First-principles data

Calculations on TaNbC2 (P-3m1) with DFT (PBEsol) yield a lattice constant a of 3.120 Å and a lattice constant c of 10.66 Å.
Calculations on a nanosheet of orthorhombic germanium monosulfide (Pnma, no. 62) (thickness of 2 layers) with HSE06@PBE yield a calculated band gap of 2.12 eV. Experiment gives GeS (Pnma) a band gap of 1.6 eV (nanostructure, 60 layers, absorption edge).
With r2SCAN meta-GGA, we obtain for the (101) surface of NiSi4Ti (P4/mmm, no. 123) (slab thickness = 9.5 Å) a density of states within about 0.2 eV of the Fermi level of 0.397 states/eV per atom.
Calculations on the (11-20) surface of CoMn (P-6m2, no. 187) (slab thickness = 7.3 Å) with DFT (PBEsol) (remark: doubtful) yield a surface energy of 3.88 J/m2.
Calculations on a nanosheet of brucite-type H2O2Zn (thickness of 3 layers) with HSE06@PBE yield an ionization potential of 5.35 eV.
Calculations on InBPAs (P3m1) with PET-OMat-S (machine-learned potential) yield a volume of 19.8 Å³/atom.
Calculations on lutetium trifluoride (LuF3) (P-3m1, no. 164) with PET-OMat-S (machine-learned potential) yield a volume of 13.8 Å³/atom.
With revPBE, we obtain for a neutral Al-on-Ga antisite (Al_Ga) (site 2 of 2) in ordered Ga0.75Al0.25P (Pmm2, no. 25) (32-site supercell, all Δμ = 0 relative to the elemental phases) (remark: doubtful: it includes the strain energy of another functional's geometry) a formation energy of -0.45 eV.